tetragonal BeCN$_2$ [I$\bar{4}$m2] / DFT-PBE / calculated least direct gap 4.16 eV
orthorhombic Br$_3$OP [Pnma] / r2SCAN+rVV10 / calculated least direct gap 3.56 eV
tetragonal CaPt$_2$Sb$_2$Th [P$\bar{4}$m2] / hybrid DFT (HSE06) / calculated least direct gap 0.47 eV
orthorhombic AgSTl [Pnma] / hybrid DFT (HSE06) / calculated least direct gap 1.43 eV / calculated band gap with spin-orbit coupling 1.25 eV
tetragonal AgCsHgS$_2$ [I$\bar{4}$m2] / DFT (r2SCAN) / calculated least direct gap 0.74 eV
monoclinic HfNaRbTe$_3$ [C2/c] / hybrid DFT (HSE06) / calculated least direct gap 1.80 eV
rhombohedral NaScSe$_2$ [R$\bar{3}$m] / hybrid DFT (HSE06) / calculated least direct gap 3.05 eV / density 4.08 g/cm³ / energy above competing phases -131 meV/atom
monoclinic Li$_3$Lu$_5$O$_9$ [Pc] / hybrid DFT (HSE06) / calculated least direct gap 5.93 eV / density 8.11 g/cm³ / energy above competing phases 40 meV/atom
monoclinic AlBLi$_2$S$_4$ [Pc] / DFT-PBE / calculated least direct gap 3.50 eV
monoclinic Be$_4$MgSe$_4$Te [P2$_1$] / HSEsol / calculated least direct gap 3.95 eV / calculated band gap with spin-orbit coupling 3.46 eV / density 4.33 g/cm³ / energy above competing phases 51 meV/atom
Lu2SF4 [R-3m] / hybrid DFT (HSE06) / calculated least direct gap 5.22 eV
B1 OZn / r2SCANh / calculated least direct gap 3.92 eV / density 7.01 g/cm³ / energy above competing phases 100 meV/atom; vs measured: density = 6.91 g/cm³ (rock salt); OZn (P63mc): band gap = 3.37 eV (powder, 10 K, photoluminescence)
cubic Cl$_3$RbSn [P2$_1$3] / hybrid DFT (HSE06) / calculated least direct gap 4.46 eV
Cs5InS4 [I-4] / hybrid DFT (HSE06) / calculated least direct gap 2.74 eV
orthorhombic CuGaTe$_2$ [Pna2$_1$] / hybrid DFT (HSE06) / calculated least direct gap 1.39 eV; vs measured: CuGaTe2 (I-42d): band gap = 1.2 eV
ZnBe2O3 [Imm2] / r2SCANh / calculated least direct gap 4.95 eV / density 4.46 g/cm³ / energy above competing phases 61 meV/atom